Calculated properties

| compound | symmetry | system | experiment | theory | remark | atomic volume [Å³ per atom] |
|---|---|---|---|---|---|---|
| Y2IrNi3 | R-3m | - | - | SOGGA11 | - | 16.8 |
| PbSnO3 | R-3 | - | PbSnO3 (Fd-3m): volume 15.39 Å³/atom (diffraction) | DFT-LDA | - | 15.8 |
| ZnAlBiS | R3m | - | - | DFT (PBEsol) | - | 25.5 |
| Zr2Pt2GaSb | I-42d | at 4 GPa | - | PET-MAD-S 1.6 (machine-learned potential) | - | 20.2 |
| BaPt4Cd | F-43m | - | - | PET-MAD-S 1.6 (machine-learned potential) | - | 19.5 |
| ZrAuGa2 | P4/mmm | - | - | optB88-vdW | - | 18.0 |
| TlGe2Sb | I-42d | - | - | DFT-LDA | - | 28.9 |
| Zn4STe3 | P3m1 | - | - | DFT (PBEsol) | - | 25.7 |
| chalcopyrite CuGaSe2 | - | - | volume 21.76 Å³/atom (293 K, diffraction) | DFT-LDA | - | 21.1 |
| Ba2LaRuO6 | P-1 | at 4 GPa | Ba2LaRuO6 (P-1) at ambient pressure: volume 15.59 Å³/atom (diffraction) | DFT (PBEsol) | not the ground state | 14.9 |
| Nb4CuSn | I422 | - | - | r2SCAN meta-GGA | - | 17.9 |
| alpha-cristobalite SiO2 | P41212 | - | volume 14.27 Å³/atom (296 K, diffraction) | DFT-LDA | - | 13.7 |
| C4S6 | P21/c | - | volume 19.03 Å³/atom (293 K, diffraction) | HSE06+D3(BJ) | - | 18.7 |
| Sc2Ni2Te | P-6m2 | - | - | DFT (PBEsol) | - | 18.8 |
| B2NP | P3m1 | +1% isotropic strain within the (10-10) plane | - | optB88-vdW | - | 9.2 |
| 2-MnP4 | - | - | volume 14.61 Å³/atom (diffraction) | MACE-MPA-0+D3(BJ) (machine-learned potential) | - | 13.8 |
| InAl2P3 | I-4m2 | - | - | GFN1-xTB (tight binding) | - | 23.1 |
| tetradymite-type Bi2Te2Se | R-3m | - | - | DFT-LDA | - | 30.9 |
| Al2GaSbAs2 | P1 | - | - | MACE-MPA-0 (machine-learned potential) | - | 25.4 |
| LaCuSnS3 | P21/m | -2% isotropic strain within the (001) plane | - | CHGNet 0.3.0 (machine-learned potential) | - | 24.5 |
| Sc2O2Se | P-3m1 | - | - | DFT (PBEsol) | doubtful | 14.0 |
| TiW6 | R-3m | - | - | HSE06 hybrid DFT | - | 15.8 |
| In4BPAs4 | Imm2 | - | - | DFT-LDA | - | 23.8 |
| TaMoRu2Au2 | Amm2 | - | - | HSE06 hybrid DFT | - | 15.9 |